Computed values

According to MACE-MPA-0 (machine-learned potential), ScIrRuB2 in I-4m2 has a B$_{0}$ of 179 GPa.
According to rev-vdW-DF2, TePCl in P3m1 (on the lattice of TeAsCl) has a B$_{0}$ of 19 GPa.
At the PET-MAD-S 1.6+D3(BJ) (machine-learned potential) level, SnGeSi4N8 in Pm shows a B$_{0}$ of 186 GPa.
At the GGA-PBEsol level, cubic TiCo$_{2}$Ge in Pm$\bar{3}$m, cubic shows a B$_{0}$ of 190 GPa.
At the r²SCAN level, rhombohedral mercury sulfide in R3m, rhombohedral shows a B$_{0}$ of 58 GPa. Experimentally, HgS (cinnabar, P3121) has a bulk modulus of 19.4 GPa (powder, compressibility data).
At the MACE-MPA-0 (machine-learned potential) level, cubic SrFe$_{7}$O$_{12}$ in Im$\bar{3}$, cubic shows a B$_{0}$ of 155 GPa.
According to MACE-MPA-0 (machine-learned potential), rhombohedral Ca$_{2}$CoPt$_{3}$ in R$\bar{3}$m, rhombohedral (remark: not the ground state) has a B$_{0}$ of 108 GPa.
According to r²SCAN, CsCl-type RhFe (remark: doubtful) has a B$_{0}$ of 215 GPa.
According to PET-OMat-S (machine-learned potential), rhombohedral Ta$_{2}$W$_{3}$Al$_{2}$ in R$\bar{3}$m, rhombohedral has a B$_{0}$ of 197 GPa.
At the MACE-MPA-0 (machine-learned potential) level, Pd2PTe3 in P-3m1 shows a B$_{0}$ of 32 GPa.
According to MACE-MPA-0+D3(BJ) (machine-learned potential), trigonal CaAl$_{2}$SnO$_{6}$ in P$\bar{3}$m1, trigonal has a B$_{0}$ of 158 GPa.
At the GGA-PBEsol level, rhombohedral Ca$_{4}$HgPb$_{2}$ in R$\bar{3}$m, rhombohedral shows a B$_{0}$ of 34 GPa.
According to CHGNet 0.3.0 (machine-learned potential), cubic Sc$_{2}$Ti$_{2}$O$_{7}$ in Fd$\bar{3}$m, cubic has a B$_{0}$ of 179 GPa.
According to PET-OMat-S (machine-learned potential), Co4Hf2Si3Ge in Amm2 has a B$_{0}$ of 180 GPa.
At the MACE-MPA-0 (machine-learned potential) level, orthorhombic NiCu$_{3}$Al$_{4}$ in Cmmm, orthorhombic (remark: doubtful: it relaxed to a cell whose proportions differ from the given one's by over 8%) shows a B$_{0}$ of 128 GPa.
At the HSE level, hexagonal Y$_{2}$PbC in P6$_{3}$/mmc, hexagonal shows a B$_{0}$ of 80 GPa.
At the PET-OMat-S (machine-learned potential) level, cubic Ta$_{3}$Os in Pm$\bar{3}$n, cubic shows a B$_{0}$ of 243 GPa.
According to r²SCAN, orthorhombic Fe$_{4}$Pt$_{3}$Mn in Pmmm, orthorhombic has a B$_{0}$ of 185 GPa.
According to r²SCAN, cubic Au$_{2}$Se in Pn$\bar{3}$m, cubic has a B$_{0}$ of 64 GPa.
At the MACE-MPA-0 (machine-learned potential) level, hexagonal Ti$_{4}$InCN$_{2}$ in P$\bar{6}$m2, hexagonal shows a B$_{0}$ of 204 GPa.
According to PET-OMat-S (machine-learned potential), trigonal CsRbTeSe in P3m1, trigonal has a B$_{0}$ of 11 GPa.
At the r²SCAN level, Y2Zr2Se3S3 in Pm shows a B$_{0}$ of 39 GPa.
According to PET-OMat-S (machine-learned potential), Sc3InN2 in P63/mmc has a B$_{0}$ of 108 GPa.
At the N12 level, hexagonal AuRhO$_{2}$ in P6$_{3}$/mmc, hexagonal shows a B$_{0}$ of 182 GPa.
At the r²SCAN level, orthorhombic TiTa in Pmmn, orthorhombic shows a B$_{0}$ of 152 GPa.
At the GGA-PBEsol level, tetragonal MgAu$_{5}$Hg$_{2}$ in I4/mmm, tetragonal shows a B$_{0}$ of 122 GPa.
According to HSE, Sc2OsPd in P4/mmm has a B$_{0}$ of 141 GPa.
At the PET-OMat-S (machine-learned potential) level, cubic LaNi$_{4}$Ag in F$\bar{4}$3m, cubic (on the lattice of LaPt4Ag) shows a B$_{0}$ of 24 GPa.
At the EAM (force field) level, orthorhombic CoNiAgCu in Pmm2, orthorhombic shows a B$_{0}$ of 128 GPa.
At the PET-OMat-S (machine-learned potential) level, YAgAl in C2/m shows a B$_{0}$ of 72 GPa.
At the PET-OMAD-S (machine-learned potential) level, monoclinic RhCuZn$_{4}$ in C2/m, monoclinic shows a B$_{0}$ of 132 GPa.
According to PET-OMat-S (machine-learned potential), NaLiHfF6 in P312 has a B$_{0}$ of 50 GPa.